According to r2SCAN, Cd8AlZn15S24 (P3m1) (remark: doubtful: the moment doesn't fit the electron count, so bands are partly filled on this k-mesh) has a maximum site-projected spin moment of 0.023 μB. According to HSE12, a NbVO₄(010) slab (C2/c) (10.0-Å-thick slab) has a maximum site-projected spin moment of 1.641 μB. According to r²SCAN+D3(BJ), the V(K)⁰ defect (site 2 of 2) in RuK₄N₆O₁₂ (R3̄) (46-atom supercell) (remark: doubtful: the run may have ended in a false, metastable or unconverged electronic or spin state) has a maximum site-projected spin moment of 0.419 μB. According to LDA, a 2D slab of AlCrSe₃ (P2₁/m) (thickness of 2 layers) has a maximum site-projected spin moment of 2.776 μB and a hole effective mass m_h* harmonically averaged over directions of 1.456 m_e. At the PBEsol+SOC level, WMn₃O₆ (R3̄) (remark: not the ground state) shows a maximum site-projected spin moment of 4.388 μB and a largest absolute orbital contribution to an atom's magnetic moment of 0.035 μB. Experiment gives WMn3O6 (Ni3TeO6-type, R3) an ordered moment of 4.4 μB (for Mn, 5 K, neutron powder diffraction). According to SCAN0, the P(S) defect in KRb₃S₂ (P4̄m2) (site fraction 1/8) (remark: doubtful: differences from other cells or methods may come from unequal k-meshes, smearings or other settings) has a maximum site-projected spin moment of 0.333 μB. According to PBEsol, the V(In)⁰ defect (site 3 of 3) in In₅KS₈ (C2/m) (28-atom supercell) (remark: doubtful: the cell, or its vacuum, may be too small for this result) has a maximum site-projected spin moment of 0.232 μB. According to PBEsol+D3, Mg₁₆O₄AsS₁₁ (Cm) has a maximum site-projected spin moment of 0.599 μB. According to PBEsol, a (001) film of MnBiSe2Br (about 13 Å thick) (remark: not the ground state) has a maximum site-projected spin moment of 4.306 μB. At the M06-SX level, the V(Cr)⁰ defect (site 3 of 3) in Cr₅KSe₈ (C2/m) (28-atom supercell) (remark: doubtful: a reported test of magnetic order or of stability may not show what is said of it) shows a maximum site-projected spin moment of 3.365 μB. According to PBEsol, the V(Pu)⁰ defect in Rh₃Pu (Pm3̄m) (32-atom supercell) has a maximum site-projected spin moment of 3.925 μB. At the LDA level, Li2CoSnS4 (Pc) shows a maximum site-projected spin moment of 2.243 μB. At the r2SCAN level, Sr4IrO6 (R-3c) shows a maximum site-projected spin moment of 0.516 μB. At the HSEsol level, a (100) slab of copper(II) tantalate (CuTa₂O₆) (P1̄) (3.6-Å-thick slab) (remark: not the ground state) shows a maximum site-projected spin moment of 0.755 μB. At the HSE06 level, TiGaF6 (R-3) shows a maximum site-projected spin moment of 0.910 μB. At the HSE06 level, a Gd₂SCl₄(001) slab (C2/c) (3.4-Å-thick slab) shows a maximum site-projected spin moment of 6.992 μB. At the HSE06 level, Co₄IrNb (F4̄3m) shows a maximum site-projected spin moment of 2.204 μB. At the HSE06 level, a (110)-oriented film of vanadium dioxide (VO₂) (around 13 Å in thickness) shows a maximum site-projected spin moment of 1.157 μB. At the HISS level, a neutral Pd vacancy (site 3 of 5) in WMnPd14 (P4/mmm) (32-atom cell) shows a maximum site-projected spin moment of 4.549 μB. At the r2SCAN level, Ta₄Al₄Mg₈SeN₁₅ (P1) (remark: doubtful) shows a maximum site-projected spin moment of 0.301 μB. At the rVV10 level, the Cl(Se) defect (site 4 of 4) in NbMo₂VSe₈ (P6̄m2) (site fraction 1/24) shows a maximum site-projected spin moment of 0.929 μB. According to PBEsol+SOC, a CoScH₃(100) slab (Cmcm) (3.4-Å-thick slab) has a maximum site-projected spin moment of 0.868 μB and a largest absolute orbital contribution to an atom's magnetic moment of 0.038 μB. According to BEEF-vdW, a (101) film of Pt4Ag (about 10 Å thick ({531} on the underlying cubic axes), with Rh for the outermost Pt) (remark: doubtful) has a maximum site-projected spin moment of 0.681 μB. At the r²SCAN+rVV10 level, a CrLiGe₂O₆(001) slab (C2/c) (10.2-Å-thick slab) shows a maximum site-projected spin moment of 2.496 μB. According to r²SCAN+rVV10, the (10-10) surface of Rb2LiCrBr6 (P-3m1) (6.3 Å film) has a maximum site-projected spin moment of 2.948 μB. According to HSE06, the Nb(Si) defect in β-cristobalite silica (I4̄2d) (site fraction 1/16) (remark: doubtful: two programs disagree under PBEsol) has a maximum site-projected spin moment of 0.534 μB. According to HSE12, the (11-20) surface of BaOsFeO6 (P312) (7.6 Å film) has a maximum site-projected spin moment of 4.105 μB. At the r²SCAN+rVV10 level, ZnCrPO5 (P-1) shows a maximum site-projected spin moment of 2.470 μB. At the HSE12 level, a TiLiSi₂O₆(001) slab (C2/c) (5.0-Å-thick slab) shows a maximum site-projected spin moment of 0.139 μB. At the PBEsol level, NiMg₅O₆ (C2/m) shows a maximum site-projected spin moment of 1.523 μB. According to PBEsol+U, NdKS₂ (R3̄m) has a maximum site-projected spin moment of 2.961 μB. At the rev-vdW-DF2 level, a 2D slab of vanadium oxydifluoride (VOF₂) (Imm2) (1 monolayer) shows a maximum site-projected spin moment of 1.025 μB.